Computed values

When rock-salt RbF is calculated with DFT-LDA, the formation energy is -2.85 eV/atom. Experiment gives it a formation enthalpy of -558 kJ/mol (298 K, thermochemical tables).